DFT results

Compound; Space group; Case; experimental value; Theory; Remark; Formation enthalpy [eV atom⁻¹]
AuHS; Aem2; ultrathin sheet, 1L; -; vdW-DF3-opt2; -; -0.08
ruthenium triiodide (RuI3); R-3; ultrathin sheet, 1L; -; r2SCAN+rVV10; -; -0.35
AgPSe; Pnma; -; -; r2SCAN; -; -0.08
Fr3IrF6; Fm-3m; -; -; PET-MAD-S 1.6 (machine-learned potential); -; -2.48
Ag5Ga4; I4/mmm; -; -; HSE06; doubtful: it includes the strain energy of another functional's geometry; 0.04
Hf2Zr2Ni3As8; P-4m2; -; -; MACE-MPA-0 (machine-learned potential); -; -0.72
ferroelectric lithium metatantalate; -; -; formation enthalpy = -1419.2 kJ/mol, or -2.9418 eV/atom (hexagonal, 298 K); PBEsol; -; -2.79
LaCoSb2; P4/nmm; -; -; PBEsol; -; -0.69
δ′-dititanium nitride; -; -; Ti2N (P42/mnm): formation enthalpy = -397.4 kJ/mol (handbook value quoted as experimental); LDA; doubtful: it includes the strain energy of another functional's geometry; -1.66
Hf3V2S10; C2/m; -; -; LDA; doubtful: it includes the strain energy of another functional's geometry; -1.45
lithium hexachlorohafnate (Li2HfCl6); R-3; -; -; r2SCAN+D3(BJ)-ATM; -; -2.17
TaPt5; C2/m; -; -; r2SCAN; -; -0.57